Calculated properties

DFT (PBEsol) predicts that CsGeI2Br (space group Pmmm) (+2% biaxial strain in (001), no Poisson relaxation) (remark: without LO-TO splitting) has a highest zone-center phonon frequency of 138 cm⁻¹. PET-OMat-S (machine-learned potential) gives ordered YPd4Ga0.5Al0.5 (space group Cmmm) (remark: without LO-TO splitting) a highest zone-center phonon frequency of 339 cm⁻¹. PET-OMAD-S (machine-learned potential) gives NbMo (space group Cmmm) (shear strain of +0.75% between the [010] and [100] directions) (remark: without LO-TO splitting) a highest zone-center phonon frequency of 236 cm⁻¹. DFT-LDA gives In2PAs (space group P-4m2) (+2.25% biaxial strain in the (001) plane, other dimensions held) (remark: without LO-TO splitting) a highest zone-center phonon frequency of 285 cm⁻¹. DFT (PBE) gives ordered Si0.5Ge0.5 (space group P-3m1) (+2.4% equibiaxial strain in (11-20)) (remark: without LO-TO splitting) a highest zone-center phonon frequency of 456 cm⁻¹. Experiment gives Si0.5Ge0.5 (diamond-type random alloy, Fd-3m) a highest zone-centre phonon of 490 cm⁻¹ (film, 300 K, Raman scattering). revPBE predicts that ZrB2 (space group P6/mmm) (at the lattice parameters of AlB2) (remark: without LO-TO splitting) has a highest zone-center phonon frequency of 953 cm⁻¹. PBE+D3(BJ) gives B1 KF (-1% uniaxial deformation along [001]) (remark: without LO-TO splitting) a highest zone-center phonon frequency of 199 cm⁻¹. Measurements on unstrained KF (Fm-3m) find a highest zone-centre phonon of 185.8 cm⁻¹. Stillinger-Weber (force field) gives wurtzite CdS (remark: without LO-TO splitting) a highest zone-center phonon frequency of 383 cm⁻¹. Experimentally, CdS (F-43m) has a highest zone-centre phonon of 246 cm⁻¹ (film, 4.1 nm, 100 K, in situ resonant Raman). PET-OMat-S (machine-learned potential) gives γ-TiAl (space group P4/mmm) (remark: without LO-TO splitting) a highest zone-center phonon frequency of 290 cm⁻¹. SevenNet-l3i5 (machine-learned potential) gives rocksalt ZrC (remark: without LO-TO splitting) a highest zone-center phonon frequency of 295 cm⁻¹. When it is measured, the zone-centre TO phonon is 13 THz (zone-centre optical mode, TO and LO not distinguished). RPBE+D3 predicts that CdCl2 (space group R-3m) (+2% equibiaxial strain in (0001)) (remark: without LO-TO splitting) has a highest zone-center phonon frequency of 208 cm⁻¹. PET-OMat-S (machine-learned potential) gives IrRhNiAl3 (space group P4mm) (remark: without LO-TO splitting) a highest zone-center phonon frequency of 393 cm⁻¹. DFT (PBEsol) gives NiZnGa2 (space group P-3m1) (4 GPa) (remark: without LO-TO splitting) a highest zone-center phonon frequency of 296 cm⁻¹. rev-vdW-DF2 gives ScGaN2 (space group R-3m) (on the lattice of ScAlN2) (remark: without LO-TO splitting) a highest zone-center phonon frequency of 681 cm⁻¹. PET-OMat-S (machine-learned potential) gives VPdNi (space group Imm2) (remark: without LO-TO splitting) a highest zone-center phonon frequency of 236 cm⁻¹. DFT (PBE) predicts that MgAg2Sc (space group Fm-3m) (remark: without LO-TO splitting) has a highest zone-center phonon frequency of 226 cm⁻¹. Stillinger-Weber (force field) gives Cd2Zn2S3Se (space group P3m1) (remark: without LO-TO splitting) a highest zone-center phonon frequency of 445 cm⁻¹. DFT (PBE) predicts that InBSbAs (space group R3m) (remark: without LO-TO splitting) has a highest zone-center phonon frequency of 676 cm⁻¹. DFT-LDA gives fluorite-type CoSi2 (space group Fm-3m) (remark: without LO-TO splitting) a highest zone-center phonon frequency of 349 cm⁻¹. DFT (PBE) predicts that Cd2HgS3 (space group P3m1) (-1% biaxial strain in the (0001) plane) (remark: without LO-TO splitting) has a highest zone-center phonon frequency of 280 cm⁻¹. DFT (PBE) predicts that NaLaAsI (space group P4/mmm) (remark: without LO-TO splitting) has a highest zone-center phonon frequency of 175 cm⁻¹. DFT (PBEsol) predicts that B2 MgTl (space group Pm-3m) (+0.75% equibiaxial strain in (001)) (remark: without LO-TO splitting) has a highest zone-center phonon frequency of 148 cm⁻¹. GFN1-xTB (tight binding) gives ordered Al0.25Ga0.75P (space group P-43m) (-3% equibiaxial strain in (001)) (remark: without LO-TO splitting) a highest zone-center phonon frequency of 389 cm⁻¹. PET-MAD-S 1.6 (machine-learned potential) gives ordered Hf0.5Ti0.5Ge (space group Cmmm) (remark: without LO-TO splitting) a highest zone-center phonon frequency of 266 cm⁻¹. MEAM (force field) gives MnFeCo2Ni4 (space group C2/m) (remark: without LO-TO splitting) a highest zone-center phonon frequency of 310 cm⁻¹. DFT (PBE) predicts that RhNiAl2 (space group P4/mmm) (remark: without LO-TO splitting) has a highest zone-center phonon frequency of 384 cm⁻¹. SevenNet-0 (machine-learned potential) predicts that ordered Mg0.25Cd0.5Zn0.25O (space group P3m1) (remark: without LO-TO splitting) has a highest zone-center phonon frequency of 541 cm⁻¹. MACE-MPA-0 (machine-learned potential) predicts that Cu5ZnO6 (space group Amm2) (remark: without LO-TO splitting) has a highest zone-center phonon frequency of 510 cm⁻¹. r2SCAN meta-GGA predicts that AgCuSe (space group Cmcm) (shear strain of +3.6% between the [001] and [100] directions) (remark: without LO-TO splitting) has a highest zone-center phonon frequency of 219 cm⁻¹. GFN1-xTB (tight binding) predicts that 2H-WSe2 (-2.4% equibiaxial strain in (0001)) (remark: without LO-TO splitting) has a highest zone-center phonon frequency of 319 cm⁻¹. Experiment gives unstrained WSe2 (P63/mmc) a highest zone-centre phonon of 310 cm⁻¹ (resonant Raman scattering). DFT (PBE) gives TaSiC2 (space group P-4m2) (remark: without LO-TO splitting) a highest zone-center phonon frequency of 693 cm⁻¹. r2SCAN meta-GGA gives ordered HgS0.5Se0.5 (space group R3m) (remark: without LO-TO splitting) a highest zone-center phonon frequency of 240 cm⁻¹.